Calculated properties

MgZn2Se3 (Cmc21)
functional: HLE16
calculated E_gap: 3.14 eV

zircon-type scandium vanadate
functional: LDA (VWN)
calculated E_gap: 2.61 eV
measured: optical gap = 3.49 eV (77 K, lowest band of the luminescence excitation spectrum)

Sc2CSe (P63/mmc)
functional: r2SCAN+D3(BJ)-ATM+SOC
calculated E_gap: 0.00 eV

IrNiSn4 (R-3m)
functional: HSE12s
calculated E_gap: 0.00 eV

EuRhSi (P4/nmm)
functional: PBEsol+U
calculated E_gap: 0.00 eV

Zr2CoSi2 (C2/m), +1.6% uniaxial strain along [010]
functional: HSE06
calculated E_gap: 0.00 eV

InAl3P2Sb2 (Cm), -1% biaxial strain in the (001) plane
functional: GW (G0W0 from r2SCAN)
calculated E_gap: 1.56 eV

LaSc2Ga2 (I4/mmm)
functional: HSEsol
calculated E_gap: 0.00 eV

AuBiOTe (P4/nmm), on the lattice of AgBiOTe
functional: HISS+SOC
calculated E_gap: 0.32 eV

TaMoSi (Ima2)
functional: HSE06
calculated E_gap: 0.00 eV

KHBr2 (R-3m), -3.6% uniaxial strain along [1-100], other dimensions held
functional: LDA
calculated E_gap: 4.30 eV

CaScRh2 (P4/mmm)
functional: LDA
calculated E_gap: 0.00 eV

CdSiP2 (cadmium silicon phosphide) (I-42d)
functional: r²SCAN
calculated E_gap: 1.60 eV
measured: band gap = 2.2 eV (chalcopyrite, 0 K)

Ag3As11 (Cm), +1% biaxial strain in the (001) plane
functional: optB88-vdW
calculated E_gap: 0.38 eV

Y2GeO5 (Cmc21)
functional: GGA-PBEsol
calculated E_gap: 2.27 eV

BaIn2P2 (R-3m)
functional: GGA-PBEsol
calculated E_gap: 0.00 eV